Computed values

| compound | space group | method | result | experiment |
|---|---|---|---|---|
| Bi1 In1 O3 | Pnma | r²SCAN | ΔE<sub>f</sub> -1.53 eV per atom | - |
| Lu4Se3S | Pm-3m | r²SCAN | magnetization M 0.00 μB/atom | - |
| I2 Nb1 O1 | C2 | r2SCAN+rVV10 | cell volume per atom 27.1 Å3/atom | - |
| LiBH4 | P213 | r²SCAN | density 0.75 g cm⁻³; formation energy with respect to competing phases 14 meV per atom; cohesive energy 3.21 eV per atom | LiBH4 (Pnma): density = 660 kg/m³ (298 K) |
| Cl3 K1 | P-3c1 | r2SCAN+rVV10 | ΔE<sub>f</sub> -1.26 eV per atom | - |
| Bi1 O1 S2 Y1 | P4/nmm | r2SCAN+rVV10 | ΔE<sub>f</sub> -1.96 eV per atom | - |
| Br5 Li4 Sc1 Se1 | C2/m | r2SCAN, of the electrons alone, at long wavelengths | refractive index 1.997; Δn 0.241 | - |
| B1 F4 Rb1 | I4<sub>1</sub>/amd | r2SCAN+rVV10 | cell volume per atom 16.3 Å3/atom | B1 F4 Rb1 (Pnma): volume = 15.61 Å³/atom (diffraction) |
| monoclinic InGaO<sub>3</sub> | C2/m | DD-r2SCANH with spin-orbit coupling | calculated bandgap energy 4.65 eV | band gap = 3.3 eV (β-Ga2O3 type, approximate) |
| Ba2 F7 Sc1 | Immm | PBEsol, harmonic | minimum PBEsol ω<sub>opt</sub> at Γ (< 0 if imaginary) 70 cm^-1; PBEsol maximum zone-center phonon frequency without the nonanalytic term 447 cm^-1; PBEsol-calculated frequency of the lowest-lying cell-doubling phonon (negative for an unstable mode) -77 cm^-1; PBEsol frequency of the most unstable phonon mode (negative, or 0 if no mode is unstable) -77 cm^-1; maximum phonon frequency (PBEsol) 455 cm^-1 | - |
| cubic Laves phase YIr<sub>2</sub> | - | r²SCAN | ΔE<sub>f</sub> -0.87 eV per atom | formation enthalpy = -178 kJ/mol (give or take 0.029, by direct-synthesis calorimetry) |
| F6 In1 Rb2 Y1 | Fm-3m | r2SCAN+rVV10 | cell volume per atom 20.8 Å3/atom | - |